Comparing methods with experiment: resistivity times mean free path

Nb (Im-3m). Calculations give 3.841 10⁻¹⁶ Ω m² with PBEsol, 3.953 10⁻¹⁶ Ω m² with PBE and 3.965 10⁻¹⁶ Ω m² with r2SCAN. Experiment gives 3.7 10⁻¹⁶ Ω m² (the empirical constant of Goodman and Kuhn).

α-Al. Calculations give 5.019 10⁻¹⁶ Ω m² with PBE, 5.358 10⁻¹⁶ Ω m² with r2SCAN and 5.02 10⁻¹⁶ Ω m² with PBEsol. In the lab it is 7.6 10⁻¹⁶ Ω m² (single crystal, by Fuchs' model, residual resistivity against thickness).